First-principles data

Compound; Symmetry; Case; Method; Remark; Computed electronic band gap [eV]; observed
CrSCl; -; 2D form; HISS; -; 3.88; -
Zr2Mn2Zn6CuHg; R3m; 2 + 2 superlattice; PBEsol+DMFT; -; 0.00; -
Y₂TaNbO₈; I4̄; periodic 1/1 multilayer; MN12-SX; -; 5.83; -
rhombohedral KNbO₃; R3m; -; RS-DDH; -; 4.11; -
CoNiCuAl₃; Pmmm; periodic 1/1 multilayer; DFT-PBEsol; -; 0.00; -
BaSr₃In₄As₂P₂; Cm; periodic 2/2 multilayer; DFT (r2SCAN); -; 0.00; -
SrFeO₂; Cmcm; -; HISS; -; 3.24; -
NbSnAs; P4/nmm; -; hybrid DFT (HSE06); -; 0.00; -
AlInGa₂As₄; Pm; periodic 1/1 multilayer; r²SCAN+D3(BJ); -; 0.66; -
Zr2PtCo3Si2Ge2; Pm; 2 + 2 superlattice; HISS; -; 0.00; -
V2Ru4ZnSi; P4/mmm; 1 + 1 superlattice; AM05; -; 0.00; -
Nb₄Co₆SiGe; P3̄m1; periodic 1/1 multilayer; DFT (LDA); -; 0.00; -
L12 Ni₃Sn; Pm3̄m; -; DFT (r2SCAN); -; 0.00; Ni3Sn (P63/mmc): band gap = 0 eV (a metal, no gap)
NaTmSe₂; R3̄m; -; rMS-RPBEl; -; 0.00; -
NbSeSH; R3m; periodic 2/2 multilayer; HSE06+D3(BJ); -; 1.92; -
Pd3Se; Cmcm; -; hybrid DFT (HSE06); -; 0.00; -
TaRu₂In; Fm3̄m; -; HSE12s; doubtful; 0.42; -
1T-PdSe₂; -; -; HSEsol; -; 0.00; PdSe2 (orthorhombic, Pbca): band gap = 0.4 eV (polycrystal, thermal gap, p-type)
InGa₃N₂As₂; P4̄m2; -; hybrid DFT (HSE06); -; 0.00; -
Cs₂LaReN₄; I4̄; -; hybrid DFT (HSE06); -; 2.81; -
B2 ScPd; -; -; DFT (LDA); -; 0.00; band gap = 0 eV (CsCl type, a metal, no gap)
Ag2AlGaO4; P-6m2; 2 + 2 superlattice; DFT-PBEsol; -; 0.98; -
RbCN; R3m; -; WC; -; 4.76; -
LiTlCl₄; C2/m; -; r²SCAN+D3(BJ); -; 2.50; -